{"formula": "tantalum pentoxide", "sg": "Pbam", "case": "[100]–[010] shear strain: +3.6%", "xc": "HSE06@PBE", "computed direct band gap [eV]": 4.797, "expt.": "unstrained Ta2O5 (Amm2): band gap 4.0 eV (powder, diffuse reflectance)"}
{"formula": "C5SiN8", "sg": "I-4", "xc": "GGA-PBE", "remark": "doubtful: it includes the strain energy of another functional's geometry", "heat of formation [eV atom⁻¹]": 0.52}
{"formula": "BaCaSn2O6", "sg": "P4/mmm", "xc": "GGA-PBE", "c33 [GPa]": 269.3, "c44 [GPa]": 69.98, "Hill-averaged Poisson ratio": 0.258, "polycrystalline longitudinal sound velocity [km s⁻¹]": 6.407, "aggregate shear-wave velocity V_S [km s⁻¹]": 3.660, "Debye temperature derived from elastic moduli [K]": 502.4}
{"formula": "Ga2AlBP4", "sg": "Pm", "case": "-1.5% biaxial strain in the (001) plane", "xc": "GFN1-xTB (tight binding)", "mean atomic volume [Å^3/atom]": 19.1}
{"formula": "SnWO5", "sg": "Pmn21", "case": "-3.6% uniaxial strain along [001], other dimensions held", "xc": "GGA-PBE", "average electron effective mass [m_e]": 0.73}
{"formula": "Nb3Ga", "sg": "Pm-3n", "case": "with the lattice vectors of V3Ga", "xc": "RPBE", "average DOS within approximately ±0.2 eV of the Fermi level [states/eV per atom]": 1.013}
{"formula": "hexagonal cesium cadmium bromide", "case": "under uniaxial strain of +1% in the [11-20] direction", "xc": "PET-OMAD-S (machine-learned potential)", "strain energy [meV per atom]": 0.220, "tension-positive uniaxial stress [GPa]": 0.206}
{"formula": "Mg4Bi2O9", "sg": "P-3c1", "xc": "GGA-PBE", "average electron effective mass [m_e]": 0.26}
{"formula": "LiNbO3-type zinc metatitanate", "xc": "GGA-PBE", "heat of formation [eV atom⁻¹]": -2.37, "expt.": "ZnTiO3 (R-3): formation enthalpy -309.1 kcal/mol (298 K)"}
{"formula": "Li2CSe3", "sg": "P63/mcm", "xc": "GGA-PBE", "heat of formation [eV atom⁻¹]": -0.30}
{"formula": "VSiC2", "sg": "P3m1", "case": "on the lattice of NbSiC2", "xc": "GGA-PBEsol", "remark": "doubtful", "spin polarisation of the electronic states near the Fermi level [%]": 16.83, "maximum site-projected spin moment [Bohr magnetons]": 0.576}
{"formula": "HfTiGe2", "sg": "Pmma", "case": "ε_biax = -0.75% in the (001) plane", "xc": "GGA-PBE", "maximum first-shell Hf–neighbour separation r_max [Å]": 2.682, "lattice strain Δd/d_0 of the (001) planes [%]": 0.750}
{"formula": "Ni", "sg": "Fm-3m", "xc": "r²SCAN", "mean atomic volume [Å^3/atom]": 10.5, "expt.": "volume 10.94 Å³/atom (293 K, diffraction)"}
{"formula": "Sc2In2Al3N7", "sg": "R3m", "case": "ε_biax = -1% in the (0001) plane", "xc": "r²SCAN", "hole effective mass m_h* harmonically averaged over directions [m_e]": 0.657, "strain energy [meV per atom]": 3.825, "⟨σ_∥⟩ (tension positive) [GPa]": -5.644}
{"formula": "calcium tungstate", "sg": "I41/a", "xc": "GGA-PBE", "mean atomic volume [Å^3/atom]": 13.6, "expt.": "volume 13.02 Å³/atom (298 K, diffraction)"}
{"formula": "Y2CdS4", "sg": "I-42d", "xc": "PET-OMAD-S (machine-learned potential)", "incompressibility [GPa]": 42}